monoclinic PtMnSe4 [No. 12] | r2SCAN+rVV10 | max. atomic spin moment ms: 3.476 μ_B
rocksalt ZnO | r²SCAN | volume: 10 Å³ per atom [experiment: ZnO (P63mc): volume = 11.90 Å³/atom (293 K, diffraction)]
orthorhombic AuAgCuPt2Ba [No. 28], SL with (m, n) = (2, 2) | r²SCAN | formation energy per atom: -0.4 eV/atom
tetragonal Al2Te3 [No. 109] | GGA-PBEsol | volume: 35 Å³ per atom
FeNiZn4CdAg [Pmm2], 2 + 2 superlattice | r²SCAN (remark: doubtful) | total magnetic moment per atom: 0.3 Bohr magnetons per atom
trigonal ordered Na0.5Li0.5ScS2 [No. 156], SL with (m, n) = (3, 3) | GGA-PBEsol | direction-averaged hole mass mh (harmonic mean): 0.493 m₀ | median of the optical transition energies: 4.894 eV
orthorhombic Ru2HgP [No. 63] | r²SCAN | formation energy per atom: -0.2 eV/atom
orthorhombic Ni4Si [No. 65] | PET-OMat-S (machine-learned potential) | volume: 12 Å³ per atom